DFT results

Ti$_{2}$NbVO$_{8}$ (space group No. 10), ε$_{biax}$ = +1.5% in the (001) plane, all other strains zero / r²SCAN / mean nearest-neighbour (NN) spacing: 1.938 Å / minimum first-shell distance around V: 2.012 Å / maximum distance from V to its first-shell neighbors: 2.032 Å
UCd$_{2}$O$_{5}$ (space group No. 15), under biaxial strain of +1% in the (001) plane / PBEsol / directional harmonic mean hole mass ⟨1/m$_{h}$*⟩⁻¹: 2.117 mₑ / ΔE vs. the undeformed cell: 0.836 meV per atom / ⟨σ$_{∥}$⟩ (tension positive): 0.953 GPa
MgSnGeO$_{5}$ (space group No. 15) / LDA (remark: doubtful: it includes the strain energy of another functional's geometry) / heat of formation: -2.2 eV atom⁻¹
CO$_{2}$ (space group No. 136) / rVV10 (remark: without LO-TO splitting) / highest phonon wavenumber at q = 0 (without LO–TO splitting): 2274 cm^-1 [experimental value: CO2 (alpha-CO2 (cubic), Pa-3): highest zone-centre phonon 2344 cm⁻¹ (film, 65 K, infrared transmission spectroscopy)]
ordered In$_{1.5}$Ga$_{0.5}$PBi (space group No. 38) / MACE-MPA-0 (machine-learned potential) / heat of formation: -0.1 eV atom⁻¹
TiSe$_{2}$ (space group No. 166), at a pressure of 4 GPa / HSE06+D3(BJ) / density of states within about 0.2 eV of the Fermi energy: 0.159 states/eV per atom / Fermi-surface average of v$_{F}$: 5.138 10⁵ m/s
C$_{4}$H$_{4}$As$_{8}$ (space group No. 14) / rVV10 / average volume per atom: 19 Å³/atom
Al$_{2}$Ga$_{4}$SbPAs$_{4}$ (space group No. 8) / HSE06 / average volume per atom: 23 Å³/atom